Simulation summary

C10H5FN2 (space group P-1) was studied in r²SCAN+D3(BJ), where its unit cell dimension a equals 6.826 Å, its c-axis length equals 8.940 Å, its ρ equals 1.448 g/cm³, its mean nearest-neighbour (NN) spacing equals 1.161 Å, its min. C–1NN distance equals 1.079 Å and its longest C bond length in the first coordination shell equals 1.433 Å. In the lab, it shows a = 6.954, b = 7.366, c = 9.149 Å (single crystal, 293 K, single-crystal X-ray diffraction, on the paper's own axes).
monoclinic NiCo2MoSi5 (space group Cm) was studied in MACE-MPA-0 (machine-learned potential), where its Hill-averaged shear modulus GH equals 66.50 GPa, its Young's modulus (Voigt–Reuss–Hill average) equals 177.3 GPa, its VRH Poisson's ratio equals 0.333, its longitudinal sound speed in the polycrystalline material equals 6.905 km s⁻¹, its S-wave velocity of the polycrystalline material equals 3.454 km s⁻¹ and its Debye temperature ΘD from the average sound velocity equals 482.5 K.
Within HSE06, alpha-Sr2VO4 (space group I4/mmm) (-0.75% biaxial strain in the (001) plane) is found to have a net spin moment of 0.14 μB per atom.
rhombohedral Ga3Ra2BaSi3H3 (space group R3) was studied in PET-MAD-S 1.6 (machine-learned potential), where its lowest optical phonon frequency at Γ (imaginary shown as negative) equals 46.97 cm⁻¹.
orthorhombic Zn4Cd4Se7Te (space group Pmm2) was studied in r2SCAN (remark: doubtful), where its direction-averaged hole mass mh (harmonic mean) equals 0.264 mₑ.
hexagonal Bi2SnZr6 (space group P-62m) was studied in AM05, where its V/N equals 23.0 Å3/atom.
Within MACE-MPA-0 (machine-learned potential), tetragonal Pb5S2SeTe2 (space group I4mm) (+0.8% biaxial strain in the (110) plane) is found to have a V/N of 32.2 Å3/atom.
Within rev-vdW-DF2, Pb5GeO8 (space group P-1) (+2% biaxial strain in the (001) plane, other dimensions held) is found to have an elastic strain energy of 5.153 meV atom⁻¹ and a mean in-plane stress σ∥ (positive = tensile) of 2.775 GPa.
triclinic Sc2BaTe4O12 (space group P-1) (-3.6% uniaxial strain along [100]) was studied in LDA, where its theoretical band gap equals 3.46 eV.
Within HSE06, tetragonal Pb3NiBa (space group I4mm) is found to have an average DOS within approximately ±0.2 eV of the Fermi level of 0.308 states/eV per atom.
Within WC, Li2HgGeS2Se2 (space group Fmm2) (remark: doubtful) is found to have a direction-averaged hole mass mh (harmonic mean) of 1.028 mₑ.
Within PET-OMat-S (machine-learned potential), trigonal Mn6CN2 (space group P-31m) is found to have a ΔHf of -0.30 eV atom⁻¹.